Simulation summary

SeTeW, 2D sheet, ε_biax = -2.4% in plane; PET-MAD-S 1.6 (machine-learned potential); strain-induced change in total energy 11.95 meV per atom; average in-plane stress (tensile positive) -2.335 N/m
tantalum diselenide (TaSe2) (Pa-3); r²SCAN; V/N 22 Å3/atom [observed: TaSe2 (P63/mmc): volume = 21.58 Å³/atom (diffraction)]
ReS4Sn (P-6m2), +3% uniaxial strain parallel to [1-100]; r²SCAN+rVV10; calculated bandgap 0.0 eV
NPSr2Tl2 (Pmmm), pressure: 0.5 GPa; PET-OMat-S (machine-learned potential); V/N 29 Å3/atom
ordered KTa0.5Nb0.5O3 (Pm); GGA-PBE (remark: doubtful); harmonic mean of the directional hole effective masses 1.473 m_e
ordered Sn0.25Ge0.75Te (C2/m); r²SCAN; formation energy -0.1 eV atom⁻¹
Al2N4ScY (Pm); PET-MAD-S 1.6 (machine-learned potential); Hill-averaged shear modulus G_H 56.39 GPa; VRH Young's modulus 151.0 GPa
Ge4Ni2PdRu (Pm), (001)-plane biaxial strain: -1.5%; GGA-PBE; electronic density of states near the Fermi level (within about 0.2 eV) 0.321 states/eV per atom; strain-induced change in total energy 4.158 meV per atom; average in-plane normal stress (+ tensile, − compressive) -3.071 GPa